{"formula": "LuCuB₅O₁₀", "sg": "Ibam, orthorhombic", "xc": "r²SCAN", "effective mass of electrons [m₀]": 42.00}
{"formula": "YPSe₂S₂", "sg": "P1̄, triclinic", "xc": "r2SCAN+rVV10", "formation energy per atom [eV per atom]": -1.09}
{"formula": "LaNi3Ga2", "sg": "P6/mmm", "xc": "r²SCAN", "CIE 1976 lightness": 73, "a*": 8, "b*": 1, "C* value in CIELAB color space": 8}
{"formula": "Hf₃NbO", "sg": "Pm3̄m, cubic", "xc": "r²SCAN", "average volume per atom [Å3/atom]": 17.5}
{"formula": "MgZn₃Ga", "sg": "P2₁/m, monoclinic", "xc": "r²SCAN", "average volume per atom [Å3/atom]": 16.8}
{"formula": "La₅Cu₂Zn₅", "sg": "C2/m, monoclinic", "xc": "r²SCAN", "Im ε_inter at ħω = 0.5 eV": 101, "Im ε_inter at ħω = 0.75 eV": 66, "Im ε_inter at ħω = 1 eV": 47, "Im ε_inter at ħω = 1.25 eV": 32, "Im ε_inter at ħω = 1.5 eV": 22, "Im ε_inter at ħω = 2 eV": 14}
{"formula": "Ti₂VSe₄", "sg": "C2/m, monoclinic", "xc": "r²SCAN", "number of electrons in occupied 3d states per Ti atom": 2.8, "VBM-referenced center of mass of the occupied Ti 3d partial DOS [eV]": -2.50, "number of electrons in occupied 3d states per V atom": 3.8, "VBM-referenced center of mass of the occupied V 3d partial DOS [eV]": -1.65, "number of electrons in occupied 4p states per Se atom": 4.6, "VBM-referenced center of mass of the occupied Se 4p partial DOS [eV]": -3.79}
{"formula": "RbTl₂F₃", "sg": "Pmc2₁, orthorhombic", "xc": "r2SCAN+rVV10", "number of electrons in occupied 2p states per F atom": 5.7, "VBM-referenced center of mass of the occupied F 2p partial DOS [eV]": -2.55}
{"formula": "Pt₂NiAl", "sg": "Cmmm, orthorhombic", "xc": "r²SCAN", "average Bader charge of Pt [e]": -1.24, "average Bader charge of Ni [e]": 0.32, "average Bader charge of Al [e]": 2.16}
{"formula": "LaRh₃In₂", "sg": "P6/mmm, hexagonal", "xc": "r²SCAN", "reflectance at a wavelength of 450 nm [%]": 49, "reflectance at a wavelength of 550 nm [%]": 57, "reflectance at a wavelength of 633 nm [%]": 54, "reflectance at a wavelength of 650 nm [%]": 55}
{"formula": "CoPtRuO6", "sg": "P-31c", "xc": "r2SCAN+U", "local magnetic moment on Co [μB]": -2.51, "local magnetic moment on Pt [μB]": 0.15, "local magnetic moment on Ru [μB]": 1.36, "local magnetic moment on O [μB]": 0.16}
{"formula": "Na₅Gd₄Si₄O₁₆F", "sg": "I4̄, tetragonal", "xc": "r²SCAN", "number of electrons in occupied 2p states per O atom": 5.1, "VBM-referenced center of mass of the occupied O 2p partial DOS [eV]": -1.95, "number of electrons in occupied 2p states per F atom": 5.6, "VBM-referenced center of mass of the occupied F 2p partial DOS [eV]": -3.26}
{"formula": "RbCuTiSeS₂", "sg": "P2₁/m, monoclinic", "xc": "r2SCAN shifted to the HSE06 gap", "long-wavelength index of refraction": 2.86, "high-frequency dielectric constant": 8.16, "RI at 589 nm": 3.54, "birefringence in the long-wavelength limit": 0.705, "Δn at 589 nm": 1.925, "lowest photon energy with direct absorption coefficient α_dir ≥ 1 μm⁻¹ [eV]": 1.16}
{"formula": "BaZr₂F₁₀", "sg": "C2/c, monoclinic", "xc": "r²SCAN", "single-crystal elastic constant C44 [GPa]": 10.0, "single-crystal elastic constant C55 [GPa]": 47.0, "single-crystal elastic constant C66 [GPa]": 18.5, "single-crystal elastic constant C15 [GPa]": -10.0, "single-crystal elastic constant C25 [GPa]": -5.3, "single-crystal elastic constant C35 [GPa]": -9.7}
{"formula": "Y₃Zr₃CuTe₂", "sg": "P6̄2m, hexagonal", "xc": "r²SCAN", "total spin magnetic moment with spin-orbit coupling [μB per formula unit]": 0.55}
{"formula": "α-manganese oxyhydroxide", "experiment": "bulk modulus = 84 GPa (powder, energy-dispersive XRD in a multi-anvil press)", "xc": "r2SCAN+U", "B_0 [GPa]": 96}